{"compound": "Al3AsGaP3", "space_group": "Cm", "method": "DFT-PBE", "hole effective mass m_h* harmonically averaged over directions [m_e]": 0.276}
{"compound": "CdZn5O6", "space_group": "Pmm2", "system": "+1.6% biaxial strain in the (001) plane", "method": "DFT-PBE", "lattice parameter a [Å]": 3.373, "b [Å]": 10.21, "c-axis lattice parameter [Å]": 4.579, "D_calc [g/cm3]": 5.635, "mean nearest-neighbour (NN) spacing [Å]": 2.025, "min. Zn–1NN distance [Å]": 1.997}
{"compound": "Bi5SbSe4Te5", "space_group": "Cm", "system": "+2.4% biaxial strain in the (001) plane, other dimensions held", "method": "PBE+D3", "calculated E_g [eV]": 0.17}
{"compound": "L12 InNi3", "method": "DFT-PBE", "minimum optical phonon frequency ω_min at the Γ point (imaginary modes negative) [cm⁻¹]": 125.0}
{"compound": "Sr6CGeO2", "space_group": "Imm2", "method": "DFT-PBEsol", "heat of formation [eV per atom]": -1.11}
{"compound": "F5K3Mn", "space_group": "P4/mbm", "method": "DFT (r2SCAN)", "magnetic moment [μB/atom]": 0.56}
{"compound": "Si2VZr", "space_group": "Pmmm", "method": "DFT-PBE", "heat of formation [eV per atom]": -0.34}
{"compound": "Hf3Zr2Se10", "space_group": "P-3m1", "method": "PBE+D3(BJ)", "remark": "without LO-TO splitting", "highest Γ-point phonon frequency [cm⁻¹]": 263}
{"compound": "GeN4Si2", "space_group": "Cc", "method": "GFN1-xTB (tight binding)", "conduction-band effective mass [m_e]": 0.70}
{"compound": "CdMg2Se6W", "space_group": "Imm2", "method": "DFT-PBEsol", "calculated E_g [eV]": 0.15}
{"compound": "Li4MnO4", "space_group": "Cmcm", "method": "PBE+U", "heat of formation [eV per atom]": -2.05}
{"compound": "CoNi3Si8", "space_group": "Pmmm", "system": "-0.75% biaxial strain in the (001) plane", "method": "DFT (r2SCAN)", "volume per atom [Å³ per atom]": 12.6}
{"compound": "Cd2Mg2Se3Te", "space_group": "P3m1", "method": "DFT-PBE", "conduction-band effective mass [m_e]": 0.12}
{"compound": "Li7Sn2", "space_group": "Cmmm", "expt.": "volume = 17.84 Å³/atom (diffraction)", "method": "r2SCAN+SOC", "volume per atom [Å³ per atom]": 17.7}
{"compound": "LuO8Si2Ta", "space_group": "I-4", "system": "-1.2% biaxial strain in the (001) plane", "method": "DFT-PBE", "lattice parameter a [Å]": 4.686, "c-axis lattice parameter [Å]": 10.72, "D_calc [g/cm3]": 7.617, "mean nearest-neighbour (NN) spacing [Å]": 1.735, "min. O–1NN distance [Å]": 1.657, "maximum first-shell O–neighbour separation r_max [Å]": 1.662}
{"compound": "Fe2Ni2PdPt3", "space_group": "Pmm2", "system": "-0.8% uniaxial strain along [001]", "method": "EAM (force field)", "E_strain [meV atom⁻¹]": 0.152, "uniaxial stress (tension positive) [GPa]": -0.476}